Calculated properties

DFT (PBEsol) predicts that the rutile-type silica(001) surface (t$_{film}$ = 8.1 Å) has a conduction band minimum below the vacuum level of 4.66 eV. As measured, SiO2 (amorphous) has an electron affinity of 0.9 eV (300 K, approximate).
PET-OMAD-S (machine-learned potential) gives the (100) surface plane of orthorhombic zirconium titanium oxide (ZrTi$_{2}$O) [Cmmm] (t$_{film}$ = 11.7 Å) a specific surface energy of 1.68 J/m^2.
DFT-LDA predicts that the rhombohedral ordered CdS$_{0.2}$Te$_{0.8}$(11$\bar{2}$0) surface [R3m] (t$_{film}$ = 4.5 Å) has an E$_{vac}$ − E$_{VBM}$ of 5.60 eV.
r2SCAN meta-GGA predicts that monoclinic gallium yttrium aluminum nitride (Ga$_{2}$YAl$_{2}$N$_{5}$) [Cm] has a hole effective mass m$_{h}$* harmonically averaged over directions of 0.675 m_0.
rev-vdW-DF2 gives a (001) film of Ba2SnO4 (about 13 Å thick) an E$_{vac}$ − E$_{VBM}$ of 3.97 eV.
DFT (PBEsol) predicts that a freestanding sheet of 3R-tantalum diselenide [R3m] (2-layer stack) has a calculated bandgap energy of 0.00 eV. When bulk TaSe2 (R3m) is measured, the band gap is 0 eV (a metal, no gap).
PW91 gives the (11-20) surface of WC-type MoN [P-6m2] (8.6 Å film) a mean density of states in a window of roughly ±0.2 eV centred on E$_{F}$ of 0.622 states/eV per atom.
GFN1-xTB (tight binding) gives Sb incorporated on the Si sublattice (Sb$_{Si}$) (6-fold site) in rhombohedral ordered Ge$_{0.5}$Si$_{2.5}$N$_{4}$ [R$\bar{3}$m] (substitution level 1/10) a calculated maximum gap around the Fermi energy of 0.216 eV and a calculated energy gap between occupied and unoccupied states of 0.000 eV.
WC predicts that the (10$\bar{1}$0) surface plane of trigonal zirconium titanium nitride (ZrTi$_{2}$N$_{3}$) [P$\bar{3}$m1] (t$_{film}$ = 8.0 Å) has a work function Φ of 4.03 eV.
PBE+D3(BJ) gives As incorporated on the Se sublattice (As$_{Se}$) (site 1 of 3) in triclinic HfSn$_{4}$S$_{7}$Se$_{3}$ [P1] (substitution level 1/6) (remark: doubtful) a net spin magnetization integrated over the cell of 0.221 Bohr magnetons and a maximum local spin moment of 0.036 Bohr magnetons.
r2SCAN meta-GGA gives Cd incorporated on the Na sublattice (Cd$_{Na}$) in orthorhombic NaSi$_{2}$N$_{3}$ [Cmc2$_{1}$] (25% Cd substitution) a lattice parameter along the a axis of 9.494 Å, a b of 5.515 Å, a cell length c of 4.909 Å, a mean dopant-site bond length (CN = 5) of 2.612 Å and a lattice volume change on a per-atom basis of 1.755 %.
GFN1-xTB (tight binding) predicts that monoclinic AlGa$_{5}$P$_{3}$As$_{3}$ [Cm] has a bulk modulus K of 63 GPa.